Formula, Space group, System, Theory, Result, observed
rhombohedral CGe₄Si₅, R3m, -, DFT-PBEsol, lattice constant a 3.764 Å; lattice constant c 46.56 Å; density 3.862 g/cm³; mean distance to the nearest neighbour 2.263 Å; shortest distance between two atoms 2.011 Å, -
TiTaSi2, Immm, "Zr substituting for Ti, 1 in 8", DFT-PBEsol, lattice constant a 3.565 Å; lattice constant b 4.493 Å; lattice constant c 7.495 Å; mean distance from the doped site to its 12 nearest neighbours 2.856 Å; change in volume per atom 1.376 %, -
monoclinic ordered In₀.₄Ga₀.₆As, Cm, "Zn-on-In substitution (site 2 of 2), site fraction 1/6", DFT-r2SCAN, lattice constant a 7.105 Å; lattice constant b 4.105 Å; lattice constant c 16.98 Å; mean distance from the doped site to its 4 nearest neighbours 2.430 Å; change in volume per atom -1.996 %, -
GaAlO3, Cm, -, DFT-PBEsol, lattice constant a 12.07 Å; lattice constant b 2.983 Å; lattice constant c 5.723 Å; density 4.806 g/cm³; mean distance to the nearest neighbour 1.827 Å; β of the conventional cell 103.8 °, -
InGaTe2, R-3m, "Sn substituting for Ga, 1 in 7", DFT-PBEsol, lattice constant a 4.283 Å; lattice constant c 20.64 Å; mean distance from the doped site to its 6 nearest neighbours 3.060 Å; change in volume per atom 1.747 %, -
trigonal GePtSb₂Te₅, P3m1, -, rev-vdW-DF2, lattice constant a 4.161 Å; lattice constant c 16.91 Å, -
rhombohedral ordered Sn₀.₂₅Si₀.₂₅Ge₀.₅, R3m, -, DFT-PBEsol, lattice constant a 4.121 Å; lattice constant c 20.27 Å; density 4.882 g/cm³; mean distance to the nearest neighbour 2.464 Å; shortest distance between two atoms other than H 2.396 Å, -
tetragonal Cu₂ZnSnS₄ (copper zinc tin sulfide), I4̄, "Pb-on-Cu substitution (site 2 of 2), site fraction 1/8", DFT-PBE, lattice constant a 5.579 Å; lattice constant c 11.10 Å; mean distance from the doped site to its 4 nearest neighbours 2.779 Å; change in volume per atom 5.372 %, -
CoPdNiSi6, P3m1, "Pt substituting for Ni, 1 in 4", DFT-r2SCAN, lattice constant a 3.848 Å; lattice constant c 9.769 Å; mean distance from the doped site to its 8 nearest neighbours 2.472 Å; change in volume per atom 1.838 %, -
In6AlAs7, P1, "Ti substituting for In (site 2 of 6), 1 in 12", DFT-r2SCAN, lattice constant a 4.261 Å; lattice constant b 9.532 Å; lattice constant c 10.45 Å; mean distance from the doped site to its 4 nearest neighbours 2.524 Å; change in volume per atom -0.692 %, -
orthorhombic intermetallic W₂Mo, Fmmm, -, DFT-PBE, lattice constant a 3.175 Å; lattice constant b 4.497 Å; lattice constant c 13.49 Å; density 15.99 g/cm³; mean distance to the nearest neighbour 2.749 Å; shortest distance between two atoms 2.749 Å, -
MnPdTe2, P-3m1, -, DFT-PBEsol, lattice constant a 4.155 Å; lattice constant c 5.680 Å; density 8.146 g/cm³; mean distance to the nearest neighbour 2.780 Å; shortest distance between two atoms 2.771 Å, -
Ti5Nb2C3N4, R3m, "O substituting for N (site 4 of 4), 8.33% O", DFT-PBE, lattice constant a 3.066 Å; lattice constant c 52.75 Å; mean distance from the doped site to its 6 nearest neighbours 2.258 Å; change in volume per atom 0.317 %, -
monoclinic ordered Hf₀.₅Zr₀.₅SeTe, P2/m, -, PBE+D3(BJ), lattice constant a 6.413 Å; lattice constant b 3.759 Å; lattice constant c 6.595 Å, -
monoclinic AlAs₂B₃P₂, Cm, -, DFT-PBEsol, lattice constant a 11.42 Å; lattice constant b 3.409 Å; lattice constant c 6.078 Å; density 3.859 g/cm³; mean distance to the nearest neighbour 2.055 Å; β of the conventional cell 99.52 °, -
rhombohedral O₃SiZn, R32, -, DFT-PBEsol, lattice constant a 4.918 Å; lattice constant c 12.80 Å, -
monoclinic ordered In₀.₅Ga₀.₅AlO₃, Cm, -, DFT-PBE, lattice constant a 12.63 Å; lattice constant b 3.111 Å; lattice constant c 5.890 Å; density 4.912 g/cm³; mean distance to the nearest neighbour 1.840 Å; β of the conventional cell 102.4 °, -
SnPtS2Se2, Pm, "P substituting for Se (next to 1 Pt and 2 Sn), 1 in 8", r2SCAN+D3(BJ), lattice constant a 5.412 Å; lattice constant b 3.710 Å; lattice constant c 6.402 Å; mean distance from the doped site to its 3 nearest neighbours 2.499 Å; change in volume per atom -3.572 %, -
δ3-MoN, -, "W-on-Mo substitution (site 2 of 2), 12.5% W-doped", DFT-PBEsol, lattice constant a 5.686 Å; lattice constant c 5.636 Å; mean distance from the doped site to its 6 nearest neighbours 2.153 Å; change in volume per atom 0.193 %, -
rhombohedral CHfNNb, R3m, "Zr-on-Hf substitution, 7.69% Zr-doped", DFT-r2SCAN, lattice constant a 3.188 Å; lattice constant c 15.72 Å; mean distance from the doped site to its 6 nearest neighbours 2.287 Å; change in volume per atom 0.138 %, -
scheelite-type CaO₄Se, -, -, DFT-PBE, lattice constant a 5.119 Å; lattice constant c 11.89 Å; density 3.903 g/cm³; mean distance to the nearest neighbour 1.809 Å; mean distance from Se to its 4 nearest neighbours 1.678 Å, "a = 5.054, c = 11.678 Å (single crystal, single-crystal X-ray diffraction), density = 3.93 g/cm³ (tetragonal)"
monoclinic BNaS₂, P2₁/c, -, DFT-PBEsol, lattice constant a 7.230 Å; lattice constant b 5.458 Å; lattice constant c 10.79 Å, -
BaTiO3, Cmm2, "V substituting for Ti, under +3% of biaxial strain in the (110) plane, 1 in 6", DFT-PBE, lattice constant a 5.567 Å; lattice constant b 5.821 Å; lattice constant c 4.354 Å; mean distance from the doped site to its nearest neighbour 1.705 Å; change in volume per atom -0.171 %, -
rocksalt CHf, -, "S-on-C substitution, site fraction 1/27", DFT-r2SCAN, lattice constant a 4.662 Å; mean distance from the doped site to its 6 nearest neighbours 2.471 Å; change in volume per atom 1.411 %, -